First-principles data

When a sheet of MgAl2H8 (P-3m1) (1 layer) is calculated with DFT-HSE06, the calculated band gap is 6.02 eV.

We ran MACE-MPA-0 (machine-learned potential) on B2 TiRu (Pm-3m) and found that its formation energy is -0.77 eV per atom. As measured, TiRu (Pm-3m) has a formation enthalpy of -154 kJ/mol (calorimetry).

We ran MACE-MPA-0 (machine-learned potential) on monoclinic IrCoGeSi (P2_1) and found that its formation energy is -0.38 eV per atom.

We ran DFT (LDA) on a (11-20)-oriented surface of rhombohedral SrCdF4 (R-3m) (4.0 Å thick film) (remark: doubtful: it includes the strain energy of another functional's geometry) and found that its surface energy is 0.57 J/m².